C2Ca3Cd2Hf3 in P-4m2, +1.5% isotropic strain within the (001) plane by DFT-r2SCAN → unit-cell edge length a 4.743 Å, cell length c 9.593 Å, density ρ 6.959 g/cm³, mean nearest-neighbour distance 2.523 Å, shortest C–X distance (X in the first shell) 2.175 Å, maximum distance from C to its first-shell neighbors 2.622 Å
Se4TaV in Cmmm, ε_[001] = -1.5%, uniaxial by DFT-PBE → unit-cell edge length a 8.710 Å, lattice parameter b 8.887 Å, cell length c 3.518 Å, density ρ 6.680 g/cm³, mean nearest-neighbour distance 2.510 Å, shortest V–X distance (X in the first shell) 2.473 Å
Al3B5N8 in P3m1 by r²SCAN+D3(BJ) → unit-cell edge length a 2.624 Å, cell length c 27.13 Å, density ρ 2.535 g/cm³, mean nearest-neighbour distance 1.623 Å
Ge3Si7Sn2 in Cm, ε_[001] = +1.5%, uniaxial by DFT-r2SCAN → unit-cell edge length a 20.93 Å, lattice parameter b 3.947 Å, cell length c 6.694 Å, density ρ 3.917 g/cm³, mean nearest-neighbour distance 2.428 Å, shortest Si–X distance (X in the first shell) 2.377 Å
CuInO in Aem2, ε_[100] = -0.5%, uniaxial by DFT-PBEsol → unit-cell edge length a 10.40 Å, lattice parameter b 6.321 Å, cell length c 6.020 Å, density ρ 6.523 g/cm³, mean nearest-neighbour distance 1.986 Å, shortest In–X distance (X in the first shell) 2.102 Å
AlB7N8 in Imm2, pressure: 8 GPa by PBE+D3(BJ) → unit-cell edge length a 2.558 Å, lattice parameter b 22.80 Å, cell length c 4.505 Å, density ρ 2.714 g/cm³, mean nearest-neighbour distance 1.467 Å, shortest Al–X distance (X in the first shell) 1.606 Å
Co6Ge6Mg in P6/mmm by DFT-r2SCAN → unit-cell edge length a 5.018 Å, cell length c 7.608 Å, density ρ 8.143 g/cm³, mean nearest-neighbour distance 2.417 Å; vs experiment: a = 5.071, c = 7.745 Å (diffraction)
InAlSb2 in Cm, +0.5% biaxial strain in the (100) plane by DFT-PBE → unit-cell edge length a 6.420 Å, lattice parameter b 5.774 Å, cell length c 6.438 Å, density ρ 6.121 g/cm³, mean nearest-neighbour distance 2.858 Å, shortest In–X distance (X in the first shell) 2.973 Å
Ga7Te10 in R32, +2% isotropic strain within the (0001) plane by DFT-PBE → unit-cell edge length a 15.01 Å, cell length c 18.05 Å, density ρ 4.992 g/cm³, mean nearest-neighbour distance 2.639 Å, shortest Te–X distance (X in the first shell) 2.585 Å, maximum distance from Te to its first-shell neighbors 2.736 Å; vs experiment: unstrained Ga7Te10 (R32): a = 14.323, c = 17.855 Å (diffraction)
NdNiAl4 in Cmcm by DFT-PBE → unit-cell edge length a 4.118 Å, lattice parameter b 15.75 Å, cell length c 6.658 Å
Pt3Zn5 in Pmm2, -0.75% isotropic strain within the (001) plane by DFT-PBE → unit-cell edge length a 4.507 Å, lattice parameter b 5.593 Å, cell length c 4.671 Å, density ρ 12.86 g/cm³, mean nearest-neighbour distance 2.640 Å, shortest Zn–X distance (X in the first shell) 2.616 Å
rock-salt ClLi in Fm-3m, ε_[111] = -1%, uniaxial by DFT-r2SCAN (remark: doubtful) → unit-cell edge length a 5.108 Å, mean nearest-neighbour distance 2.554 Å, shortest Cl–X distance (X in the first shell) 2.554 Å, maximum distance from Cl to its first-shell neighbors 2.554 Å; vs experiment: unstrained ClLi (rock-salt (B1), Fm-3m): a = 5.13 Å (298 K)
K6CSe in P-6m2, at 12 GPa by DFT-PBEsol → unit-cell edge length a 4.889 Å, cell length c 8.690 Å, density ρ 3.006 g/cm³, mean nearest-neighbour distance 2.748 Å, first-shell ⟨d⟩ at the K site 2.910 Å
Al2O4Zn spinel in Fd-3m, ε_[111] = +0.75%, uniaxial by DFT-PBEsol → unit-cell edge length a 8.124 Å, density ρ 4.543 g/cm³, mean nearest-neighbour distance 1.929 Å, shortest Al–X distance (X in the first shell) 1.922 Å, maximum distance from Al to its first-shell neighbors 1.928 Å, mean ε_trans -0.164 %; vs experiment: unstrained Al2O4Zn (gahnite, Fd-3m): density 4.55 g/cm³ (specific gravity of mineral); unstrained Al2O4Zn (normal spinel, Fd-3m): a = 8.091 Å (powder X-ray diffraction)
O4TiW in Cmmm, ε_[100] = -2%, uniaxial by DFT-PBE → unit-cell edge length a 6.551 Å, lattice parameter b 6.911 Å, cell length c 2.905 Å, density ρ 7.466 g/cm³, mean nearest-neighbour distance 1.977 Å, shortest Ti–X distance (X in the first shell) 1.966 Å
SrCaCu2O4 in I4/mmm by DFT-PBE → unit-cell edge length a 5.539 Å, cell length c 6.696 Å, density ρ 5.154 g/cm³, mean nearest-neighbour distance 2.113 Å, shortest O–X distance (X in the first shell) 1.958 Å, maximum distance from O to its first-shell neighbors 1.958 Å